At the DFT-HSE06 level, WSi2P4 (P63/mmc) shows a computed least direct gap of 1.08 eV and a computed band gap with spin-orbit coupling of 0.76 eV.

At the DFT-HSE06 level, H$_6$Si$_2$C$_2$O$_3$ (C2, No. 5) shows a computed least direct gap of 7.18 eV.

At the r2SCAN+U level, MoV$_2$TiO$_{10}$ (Pmn2$_1$, No. 31) shows a computed least direct gap of 2.31 eV.

At the DFT-HSE06 level, Zn$_2$MgO$_3$ (Cc, No. 9) shows a computed least direct gap of 3.34 eV, a density of 4.73 g/cm³ and an energy above competing phases of 25 meV/atom. Measurements on Zn2MgO3 (alloy, P63mc) find a band gap of 3.99 eV (film, optical transmission).

At the DFT-HSE06 level, orthorhombic Na₂La₂CuB₃O₉ (No. 38) shows a computed least direct gap of 4.50 eV.

At the r2SCANh level, Zn$_2$MgN$_2$ (P$\bar{3}$m1, No. 164) shows a computed least direct gap of 1.40 eV, a density of 5.63 g/cm³ and an energy above competing phases of 34 meV/atom.

At the DFT-HSE06 level, Sr10V6O25 (P-6) shows a computed least direct gap of 3.55 eV and a computed band gap with spin-orbit coupling of 3.55 eV.

According to DFT-HSE06, Si$_3$N$_4$ (C2/m, No. 12) has a computed least direct gap of 5.17 eV. Measurements on Si3N4 (Fd-3m) find a band gap of 4.85 eV (powder, soft X-ray emission and absorption).

At the DFT-HSE06 level, AlSrGeN$_3$ (Cc, No. 9) shows a computed least direct gap of 4.28 eV, a computed band gap with spin-orbit coupling of 4.27 eV, a density of 4.84 g/cm³ and an energy above competing phases of -5 meV/atom.

According to DFT-HSE06, CdPtO$_4$H$_2$ (P2$_1$/c, No. 14) has a computed least direct gap of 2.78 eV.

According to DFT-HSE06, Li6TeS2 (I4/mmm) has a computed least direct gap of 3.45 eV, a computed band gap with spin-orbit coupling of 3.03 eV, a density of 2.46 g/cm³ and an energy above competing phases of 38 meV/atom.

At the DFT-HSE06 level, TiCs$_4$O$_4$ (P2$_1$/c, No. 14) shows a computed least direct gap of 4.54 eV.

At the DFT-r2SCAN level, MoO$_3$·H$_2$O (P$\bar{1}$, No. 2) shows a computed least direct gap of 3.62 eV.

At the DFT-r2SCAN level, monoclinic ZrO$_2$ (P2$_1$/c, No. 14) shows a computed least direct gap of 4.19 eV. Measurements on it find a smallest direct gap of 5.3 eV (monoclinic, electron energy loss spectroscopy).

At the DFT-HSE06 level, Cd$_2$HgMgSe$_4$ (I$\bar{4}$2m, No. 121) shows a computed least direct gap of 1.61 eV and a computed band gap with spin-orbit coupling of 1.48 eV.

At the DFT-HSE06 level, Ba$_2$GeO$_4$ (C2/m, No. 12) shows a computed least direct gap of 5.66 eV.

According to HSE06+D3, AgCuBeSiTe4 (I-4) has a computed least direct gap of 1.74 eV, a computed band gap with spin-orbit coupling of 1.27 eV, a density of 5.93 g/cm³ and an energy above competing phases of 9 meV/atom.

According to r2SCAN+rVV10, CdMgCa$_2$S$_4$ (P4/mmm, No. 123) has a computed least direct gap of 1.20 eV.

According to DFT-HSE06, Nb$_2$Zr$_2$SrBa$_3$O$_{12}$ (R$\bar{3}$, No. 148) has a computed least direct gap of 2.20 eV.

According to DFT-HSE06, BeLi$_2$GeS$_4$ (I$\bar{4}$, No. 82) has a computed least direct gap of 4.21 eV.

According to DFT-HSE06, Cr$_2$O$_3$ (R$\bar{3}$c, No. 167) has a computed least direct gap of 4.56 eV. Experimentally, Cr2O3 (corundum, R-3c) has a smallest direct gap of 3.2 eV (film, 300 K, UV-Vis-IR absorption).

At the DFT-HSE06 level, AgGaP2S6 (P312) shows a computed least direct gap of 2.40 eV.

According to DFT-r2SCAN, Ta$_2$Ba$_2$O$_7$ (Immm, No. 71) has a computed least direct gap of 2.95 eV and a computed band gap with spin-orbit coupling of 2.69 eV.

According to DFT-HSE06, ZnCd$_2$CaO$_4$ (R$\bar{3}$m, No. 166) has a computed least direct gap of 2.44 eV and a computed band gap with spin-orbit coupling of 2.30 eV.

According to DFT-HSE06, MgCa$_3$Si$_4$O$_{12}$ (Ia$\bar{3}$, No. 206) has a computed least direct gap of 6.70 eV.

According to DFT-HSE06, BiSc$_3$B$_4$O$_{12}$ (R32, No. 155) has a computed least direct gap of 5.37 eV and a computed band gap with spin-orbit coupling of 4.14 eV.

At the DFT-HSE06 level, Ga$_5$CuSe$_4$ (I$\bar{4}$, No. 82) shows a computed least direct gap of 1.23 eV and a computed band gap with spin-orbit coupling of 1.16 eV.

At the DFT-HSE06 level, α-Ni$_2$SiO$_4$ shows a computed least direct gap of 5.17 eV, a density of 4.90 g/cm³ and an energy above competing phases of -11 meV/atom. As measured, it has a density of 4.917 g/cm³ (olivine, X-ray density).

At the r2SCANh level, BaSiP$_2$ (C2/c, No. 15) shows a computed least direct gap of 2.08 eV, a computed band gap with spin-orbit coupling of 1.63 eV, a density of 3.71 g/cm³ and an energy above competing phases of 53 meV/atom.

At the DFT-HSE06 level, Cs2CuAlCl6 (C2/c) shows a computed least direct gap of 4.82 eV, a computed band gap with spin-orbit coupling of 4.74 eV, a density of 2.62 g/cm³ and an energy above competing phases of 24 meV/atom.

According to HSE06+D3, W7S30 (P1) has a computed least direct gap of 2.50 eV, a computed band gap with spin-orbit coupling of 2.22 eV, a density of 4.65 g/cm³ and an energy above competing phases of 39 meV/atom.

According to DFT-HSE06, trigonal CaSiF₆ (P3̄1c, #163) has a computed least direct gap of 10.18 eV.